crystal & space group & case & functional & remark & result & experimental value \\
\hline
sodium aurate & Cmcm, #63 & - & r²SCAN & - & lattice parameter a 3.523 angstrom; unit cell dimension b 11.23 angstrom; unit cell dimension c 5.893 angstrom; ρ$_{calc}$ 7.179 g/cm³; mean nearest-neighbour (NN) spacing 2.097 angstrom & - \\
Ge$_{5}$C & P2$_{1}$, #4 & +1.5% [010] uniaxial strain & HISS & doubtful: it relaxed to a cell whose proportions differ from the given one's by over 8% & atomic volume 17.0 Å^3/atom & - \\
Pb$_{5}$Hg$_{2}$S$_{6}$Se & Imm2, #44 & - & r²SCAN & - & atomic volume 33.2 Å^3/atom & - \\
LaNi2In2B & P4/mmm & - & HSE06 & without LO-TO splitting & top zone-centre optical mode 383 cm⁻¹ & - \\
Ca$_{6}$Cu$_{2}$AuBi$_{3}$ & Immm, #71 & - & PBEsol & without LO-TO splitting & top zone-centre optical mode 195 cm⁻¹ & - \\
RbCdIrBr$_{4}$Cl$_{2}$ & C2, #5 & - & r²SCAN & without LO-TO splitting & top zone-centre optical mode 310 cm⁻¹ & - \\
gamma-silicon nitride & Fd$\bar{3}$m, #227 & - & MS0 & - & atomic volume 8.3 Å^3/atom & Si3N4 (P63/m): volume = 10.40 Å³/atom (295 K, diffraction) \\
FrK$_{3}$Cl$_{4}$ & Cmmm, #65 & - & rev-vdW-DF2 & - & computed band-gap energy 4.55 eV & - \\
L12 ZrPt$_{3}$ & - & +1.5% biaxial strain parallel to (001), zero out-of-plane strain & PBEsol & - & softest optical mode frequency at q = 0 (negative if unstable) 105.1 cm⁻¹ & - \\
VRhSb & F$\bar{4}$3m, #216 & - & SCAN & - & net spin moment 0.33 μB per atom & - \\
InSbS$_{4}$ & P2/m, #10 & - & LDA & - & atomic volume 21.5 Å^3/atom & - \\
GaCl$_{2}$I & C2/m, #12 & under an applied pressure of 1.5 GPa & r2SCAN+D3(BJ) & - & atomic volume 30.1 Å^3/atom & - \\
Lu$_{2}$Pb$_{2}$O$_{7}$ & Fd$\bar{3}$m, #227 & - & r²SCAN & - & softest optical mode frequency at q = 0 (negative if unstable) 69.86 cm⁻¹; ε$_{∞}$ (isotropic average) 5.178; long-wavelength refractive index n$_{∞}$ averaged over polarisation directions 2.276; n$_{e}$ − n$_{o}$ 0.000 & - \\
Ca$_{8}$SnGeP$_{2}$ & I4/mmm, #139 & under an applied pressure of 2 GPa & r²SCAN & - & relative volume change -4.342 % & - \\
magnesium sesquicarbide & C2/m, #12 & +3% biaxial strain parallel to (100), zero out-of-plane strain & HSE06 & - & computed lowest direct band-gap energy E$_{dir}$ 2.764 eV; energy relative to the unstrained structure 13.56 meV per atom; mean in-plane stress (negative in compression) 6.229 GPa & - \\
Ca2NiN2 & C2/m & - & r²SCAN & - & ρ$_{calc}$ 3.686 g/cm³; mean nearest-neighbour (NN) spacing 2.043 angstrom; lattice parameter a 10.71 angstrom; unit cell dimension b 4.915 angstrom; unit cell dimension c 6.794 angstrom; lattice parameter β (conventional cell) 122.8 deg & - \\
LiTiPdAl & F-43m & - & PET-OMAD-S (machine-learned potential) & - & polycrystalline longitudinal elastic wave velocity v$_{l}$ 5.991 km s⁻¹; transverse elastic wave velocity in the polycrystal 3.314 km s⁻¹; θ$_{D}$^el 453.5 K & - \\
MoAlSi & P3$_{2}$12, #153 & - & PBEsol & - & phonon-limited in-plane resistivity ρ$_{ab}$ at 300 K 62.41 μΩ cm; ρ$_{c}$ (phonon-limited, 300 K) 26.14 μΩ cm; λ$_{e}$-ph 0.360; electron MFP at 300 K 4.759 nm & - \\
Ca$_{2}$LaN$_{2}$ & R$\bar{3}$m, #166 & - & LDA (VWN) & - & DOS near E$_{F}$ (about ±0.2 eV) 0.228 states/eV per atom & - \\
Cd2HgSe3 & Cmc21 & - & r²SCAN & without LO-TO splitting & top zone-centre optical mode 189 cm⁻¹ & - \\
AgCd$_{2}$AlTe$_{4}$ & I$\bar{4}$2m, #121 & under an applied pressure of 6 GPa & HSE06 & - & computed band-gap energy 2.18 eV & - \\
dimolybdenum carbide & P$\bar{3}$m1, #164 & fixed Ta$_{2}$C cell & PBEsol & - & phonon-limited in-plane resistivity ρ$_{ab}$ at 300 K 19.68 μΩ cm; ρ$_{c}$ (phonon-limited, 300 K) 13.87 μΩ cm; λ$_{e}$-ph 0.537; electron MFP at 300 K 4.772 nm & unstrained Mo2C (Pbcn): electron–phonon coupling constant = 0.51 (polycrystal, by McMillan's formula, inverted McMillan formula); unstrained Mo2C (hexagonal, P63/mmc): resistivity = 97.5 μΩ cm, resistivity = 41 μΩ cm (single crystal, along c, approximate, annealed at 2200 C for 4 h) \\
CdHg$_{2}$Zn$_{2}$Se$_{5}$ & I$\bar{4}$m2, #119 & - & LDA & - & E$_{f}$ -0.44 eV/atom & - \\
beta-gallium nitride & - & (110) in-plane biaxial strain of -1% & PET-MAD-S 1.6 (machine-learned potential) & - & energy relative to the unstrained structure 2.958 meV per atom; mean in-plane stress (negative in compression) -4.240 GPa & - \\